DFT results

At the PBE level, rock-salt ZnO [Fm-3m] (-2% biaxial strain in the (110) plane) shows a V/N of 10.0 Å³/atom. When unstrained ZnO (P63mc) is measured, the volume is 11.80 Å³/atom (diffraction). According to PBEsol, Ti₅CN₄ [I4/m, #87] (+0.8% biaxial strain in the (001) plane) has an average DOS within approximately ±0.2 eV of the Fermi level of 0.384 states/eV per atom, an E(ε) − E(0) of 2.297 meV atom⁻¹ and an avg. in-plane stress (+ = tension) of 5.083 GPa. At the PET-OMAD-S (machine-learned potential) level, Sn2SiGe3 [P3m1] shows a formation energy of 0.08 eV/atom. According to PBE, a freestanding sheet of tungsten telluride (-3% uniaxial strain along a shortest lattice vector) has a harmonic mean of the directional hole effective masses of 0.435 mₑ, an E(ε) − E(0) of 9.911 meV atom⁻¹ and a uniaxial stress as force per unit width (positive for tension) of -3.024 N/m. At the PBEsol level, HfAu₂ [I4/mmm, #139] (at 2 GPa) shows a volumetric change of -1.096 %. At the r2SCAN level, Ti₂PtPdSi₄ [Pm, #6] (+1% uniaxial strain along [010]) shows an average DOS within approximately ±0.2 eV of the Fermi level of 0.380 states/eV per atom, an E(ε) − E(0) of 0.405 meV atom⁻¹ and an axial stress under uniaxial loading (tensile positive) of 0.966 GPa. At the r²SCAN+D3(BJ) level, hafnium tetrachloride [P2/c, #13] shows an electron effective mass m* of 2.62 mₑ. According to PBE, filled skutterudite SrFe₄Sb₁₂ has a lattice parameter a of 9.219 Å. Experiment gives it a = 9.178 Å (filled skutterudite). According to r2SCAN, HgZn3Se2Te2 [Pmm2] (+1.5% uniaxial strain along [100]) has a V/N of 27.2 Å³/atom. At the PBEsol level, Al₈C₃Sn₃ [C2/m, #12] shows a formation energy of 0.23 eV/atom. At the rev-vdW-DF2 level, ordered MoS₀.₂₅Te₁.₇₅ [Cm, #8] (+2% biaxial strain in the (001) plane) shows a V/N of 25.3 Å³/atom. According to LDA, a sheet of PbSe has a calculated E_g (direct) of 2.333 eV. At the r2SCAN level, Ta4VC5 [C2/m] (at 9 GPa) shows a V/N of 10.5 Å³/atom. According to r2SCAN, Mn₂CuAl [Pmmm, #47] has a calculated energy band gap of 0.00 eV. According to PBE, ordered Si₀.₅Ge₀.₅O₂ [P2₁/c, #14] has a ρ of 5.143 g/cc, a mean nearest-neighbour distance of 1.797 Å, a lattice parameter a of 5.169 Å, a cell parameter along the b axis of 4.368 Å, a unit-cell parameter c of 5.168 Å and a conventional-cell β of 114.3 deg. According to LAK, lutetium niobate [P4̄m2, #115] (on the lattice of ScNbO4) (remark: doubtful) has an electron effective mass m* of 0.73 mₑ.